First-principles data

Compound  Symmetry  Case  Functional  Remark  Result  experiment
triclinic Ti2NiAs  No. 2  -  SOGGA  -  near-Fermi-level density of states (DOS, window half-width ≈ 0.4 eV) 0.870 states/eV per atom  -
cubic IrCo7  No. 225  neutral iridium-on-cobalt antisite defect (next to 12 Co), 32-atom cell  hybrid DFT (HSE06)  -  near-Fermi-level density of states (DOS, window half-width ≈ 0.4 eV) 0.256 states/eV per atom; spin polarisation in the vicinity of the Fermi level -45.05 %; largest atomic spin magnetic moment 2.172 Bohr magnetons  -
BaTi4O6  P4/mmm  neutral O vacancy (4-fold site), 33-atom cell  DFT (PBEsol)  -  near-Fermi-level density of states (DOS, window half-width ≈ 0.4 eV) 0.532 states/eV per atom  -
rhombohedral Fe3GaAl  No. 166  cadmium incorporated on the aluminum sublattice, 16.7% Cd  DFT (PBEsol)  -  near-Fermi-level density of states (DOS, window half-width ≈ 0.4 eV) 0.794 states/eV per atom; spin polarisation in the vicinity of the Fermi level -25.90 %; total spin moment per cell 32.74 Bohr magnetons; largest atomic spin magnetic moment 1.923 Bohr magnetons  -
Y3Al4Ge2  P31m  As substituting for Ge, 1 in 6  r2SCAN+SOC  -  near-Fermi-level density of states (DOS, window half-width ≈ 0.4 eV) 0.396 states/eV per atom  -
orthorhombic Ba2P  No. 64  selenium incorporated on the phosphorus sublattice, 1 in 8  rev-vdW-DF2  -  near-Fermi-level density of states (DOS, window half-width ≈ 0.4 eV) 0.629 states/eV per atom  -
triclinic CrSnS2  No. 2  nitrogen incorporated on the sulfur sublattice, 1 in 16  DFT (r2SCAN)  doubtful: the result may owe much to the strain of another method's geometry  near-Fermi-level density of states (DOS, window half-width ≈ 0.4 eV) 0.247 states/eV per atom; total spin moment per cell 0.066 Bohr magnetons; largest atomic spin magnetic moment 2.595 Bohr magnetons  -
orthorhombic La3PdCu3  No. 44  -  AM05  -  near-Fermi-level density of states (DOS, window half-width ≈ 0.4 eV) 0.851 states/eV per atom  -
tetragonal ScNi2Ag  No. 123  titanium incorporated on the scandium sublattice, 1 in 8  SOGGA  -  near-Fermi-level density of states (DOS, window half-width ≈ 0.4 eV) 0.593 states/eV per atom  -
hexagonal Cu10Sn3  No. 176  cadmium incorporated on the tin sublattice, 1 in 6  r2SCAN+rVV10  doubtful  near-Fermi-level density of states (DOS, window half-width ≈ 0.4 eV) 0.212 states/eV per atom  -
triclinic Sr3Zn8Ga3  No. 2  neutral interstitial zinc, 28-atom cell  DFT (r2SCAN)  -  near-Fermi-level density of states (DOS, window half-width ≈ 0.4 eV) 0.367 states/eV per atom  -
cubic Ti3NbCo8Al4  No. 221  -  DFT (PBEsol)  -  near-Fermi-level density of states (DOS, window half-width ≈ 0.4 eV) 0.604 states/eV per atom; spin polarisation in the vicinity of the Fermi level 34.86 %; largest atomic spin magnetic moment 0.677 Bohr magnetons; magnetocrystalline anisotropy energy (positive for an easy axis) 0.000 meV per atom; Ku 0.000 MJ/m³; orbital moment of the most magnetic element 0.017 Bohr magnetons  -
tetragonal TiRh4Al3  No. 123  -  hybrid DFT (HSE06)  -  near-Fermi-level density of states (DOS, window half-width ≈ 0.4 eV) 0.379 states/eV per atom  -
rhombohedral Ba4SrCa2  No. 166  tantalum incorporated on the calcium sublattice, 12.5% Ta  hybrid DFT (HSE06)  -  near-Fermi-level density of states (DOS, window half-width ≈ 0.4 eV) 1.138 states/eV per atom  -
Heusler TiCu2Al  -  silicon incorporated on the aluminum sublattice, 1 in 8  DFT-LDA  -  near-Fermi-level density of states (DOS, window half-width ≈ 0.4 eV) 0.498 states/eV per atom  -
tetragonal MnFeNi6  No. 123  -  WC  -  near-Fermi-level density of states (DOS, window half-width ≈ 0.4 eV) 0.873 states/eV per atom; spin polarisation in the vicinity of the Fermi level -16.59 %; largest atomic spin magnetic moment 3.068 Bohr magnetons  -
L12 trinickel silicide  -  arsenic incorporated on the nickel sublattice, 1 in 24  DFT (PBEsol)  -  near-Fermi-level density of states (DOS, window half-width ≈ 0.4 eV) 0.579 states/eV per atom  -
cubic Cu3In7  No. 229  neutral copper-on-indium antisite defect (4-fold site), 40-atom cell  hybrid DFT (HSE06)  -  near-Fermi-level density of states (DOS, window half-width ≈ 0.4 eV) 0.318 states/eV per atom  -
B2 TiRu  Pm-3m  Na substituting for Ti, 12.5% Na  rMS-RPBEl  -  near-Fermi-level density of states (DOS, window half-width ≈ 0.4 eV) 0.468 states/eV per atom  -
tetragonal CoNi2AgAl4  No. 123  neutral silver vacancy defect, 32-atom cell  HISS  -  near-Fermi-level density of states (DOS, window half-width ≈ 0.4 eV) 0.187 states/eV per atom; spin polarisation in the vicinity of the Fermi level -6.07 %; largest atomic spin magnetic moment 1.607 Bohr magnetons  -
monoclinic Sc8C2N3  No. 12  -  r2SCAN+rVV10  doubtful: the average over energy may be far from the value at the Fermi level itself, and can even change the other way  near-Fermi-level density of states (DOS, window half-width ≈ 0.4 eV) 0.407 states/eV per atom  -
Pd3Ag13  Amm2  Zn substituting for Pd (next to 11 Ag and 1 Pd), 1 in 6  DFT-LDA  -  near-Fermi-level density of states (DOS, window half-width ≈ 0.4 eV) 0.281 states/eV per atom  -
hexagonal Pd2Ge  -  -  hybrid DFT (HSE06)  -  near-Fermi-level density of states (DOS, window half-width ≈ 0.4 eV) 0.181 states/eV per atom  -
trigonal CrRhAs  No. 157  -  DFT (r2SCAN)  not the ground state  near-Fermi-level density of states (DOS, window half-width ≈ 0.4 eV) 0.517 states/eV per atom; spin polarisation in the vicinity of the Fermi level 42.38 %; largest atomic spin magnetic moment 3.624 Bohr magnetons  CrRhAs (P-62m): ordered moment = 2.21 μB (for Cr, 3.5 K, neutron powder diffraction)
hexagonal Ti4AlGeC2  No. 187  neutral germanium vacancy defect, 32-atom cell  DFT (r2SCAN)  -  near-Fermi-level density of states (DOS, window half-width ≈ 0.4 eV) 0.465 states/eV per atom  -
trigonal Ta4WTiC6  No. 156  niobium incorporated on the tantalum sublattice (site 2 of 4), 1 in 16  DFT (r2SCAN)  doubtful: the cells may differ in a second way, such as a distortion that only some of them made, so their differences needn't come from the stated change  near-Fermi-level density of states (DOS, window half-width ≈ 0.4 eV) 0.296 states/eV per atom  -
trigonal Hf3ZrBi2P2  No. 156  tantalum incorporated on the zirconium sublattice, 1 in 4  DFT-LDA  -  near-Fermi-level density of states (DOS, window half-width ≈ 0.4 eV) 0.298 states/eV per atom  -
tetragonal ordered CuS0.5Te0.5  No. 99  bromine incorporated on the sulfur sublattice, 12.5% Br  r2SCAN+D3(BJ)  -  near-Fermi-level density of states (DOS, window half-width ≈ 0.4 eV) 0.550 states/eV per atom  -
hexagonal TaNbV2N4  No. 187  fluorine incorporated on the nitrogen sublattice (next to 3 Ta and 3 V), 1 in 16  DFT (r2SCAN)  doubtful  near-Fermi-level density of states (DOS, window half-width ≈ 0.4 eV) 0.363 states/eV per atom; spin polarisation in the vicinity of the Fermi level 27.27 %; total spin moment per cell 2.514 Bohr magnetons; largest atomic spin magnetic moment 1.356 Bohr magnetons  -
hexagonal Hf3Zr7Ga3Sb3  No. 189  -  DFT (r2SCAN)  -  near-Fermi-level density of states (DOS, window half-width ≈ 0.4 eV) 0.550 states/eV per atom  -
Sc4IrCu2Zn  R-3m  neutral Zn vacancy, 32-atom cell  hybrid DFT (HSE06)  -  near-Fermi-level density of states (DOS, window half-width ≈ 0.4 eV) 0.525 states/eV per atom  -
A-site-ordered perovskite Cu3AgV4O12  -  -  DFT (PBEsol)  -  near-Fermi-level density of states (DOS, window half-width ≈ 0.4 eV) 0.389 states/eV per atom  -